DFT results

Crystal, Symmetry, System, Theory, Result, expt.
Li4NpO5, "I4/m, #87", -, DFT-r2SCAN, cell volume per atom 9.8 A^3/atom, -
ThMnCo4, "Cmmm, #65", -, DFT-r2SCAN, theoretical density 9.65 g/cm³; cohesive energy per atom 4.77 eV per atom; density of states at the Fermi level 0.69 per eV per atom, -
NpCoC2, "P4/nmm, #129", -, DFT-r2SCAN, largest site-resolved magnetic moment 2.80 Bohr magnetons; spontaneous magnetization 0.00 T; magnitude of the spin polarisation P at the Fermi energy 0.0 %; energy of the lowest non-ferromagnetic order relative to the ferromagnetic state -29.7 meV per magnetic atom, -
Lu3TaNb2O12, "P1, #1", spin-unpolarized, r2SCAN+rVV10, cell volume per atom 11.6 A^3/atom, -
KBS2, Immm, -, DFT-HSE06, theoretical minimum vertical gap between the valence and conduction bands 3.69 eV, -
AgAl2Cl7, "Cc, #9", -, r2SCAN+rVV10, E_f -1.59 eV per atom, -
MnCoPt, P4/nmm, -, DFT-r2SCAN, theoretical band gap 0.00 eV, -
tavorite-type LiFe(PO4)F, -, -, r2SCAN+U, net spin moment 0.00 μ_B/atom, -
CdZnMnTe3, "Imm2, #44", -, DFT-r2SCAN, largest site-resolved magnetic moment 4.35 Bohr magnetons; spontaneous magnetization 0.00 T; energy of the lowest non-ferromagnetic order relative to the ferromagnetic state -56 meV per magnetic atom, -
Hg6Si3Se11, "P1, #1", -, DFT-r2SCAN, net spin moment 0.00 μ_B/atom, -
LaGa6, "P4/nbm, #125", -, DFT-r2SCAN, net spin moment 0.00 μ_B/atom, -
LuCu3S3, R-3, -, DFT-r2SCAN, cell volume per atom 17.0 A^3/atom, -
CsCrP2S7, "C2, #5", -, DFT-r2SCAN, E_f -0.75 eV per atom, -
Na2AlCrO4, "P2/m, #10", -, r2SCAN+U, E_f -2.56 eV per atom, -
ThTi2N4, "Pnma, #62", -, DFT-r2SCAN, cell volume per atom 13.7 A^3/atom, -
TlInCr2O8, "C2/m, #12", -, DFT-r2SCAN, cell volume per atom 16.5 A^3/atom, -
KMnRhS3, "R-3m, #166", -, DFT-r2SCAN, net spin moment 0.00 μ_B/atom, -
GaIr3Se5, Pmn21, -, r2SCAN+rVV10, cell volume per atom 18.6 A^3/atom, -
RbZnIn2P3, P42/mmc, -, DFT-r2SCAN, theoretical density 4.31 g/cm³; decomposition energy ΔE_d (compound minus competing phases) 33 meV/atom; cohesive energy per atom 2.87 eV per atom, -
LiVF3, "Pmn2_1, #31", -, r2SCAN+U, net spin moment 0.00 μ_B/atom, -
Be(BF4)2, I4122, -, DFT-r2SCAN, cell volume per atom 16.8 A^3/atom, -
EuAu5, P6/mmm, -, DFT-r2SCAN, net spin moment 1.18 μ_B/atom, "saturation moment per atom = 1.167 μB (single crystal, 2 K, saturation magnetisation)"
PbSbO2Cl, Cmcm, -, DFT-HSE06, theoretical band gap 2.84 eV, -
Eu2H2O, P-3m1, -, DFT-r2SCAN, theoretical density 7.27 g/cm³; decomposition energy ΔE_d (compound minus competing phases) 40 meV/atom; cohesive energy per atom 3.96 eV per atom; density of states at the Fermi level 0.51 per eV per atom, -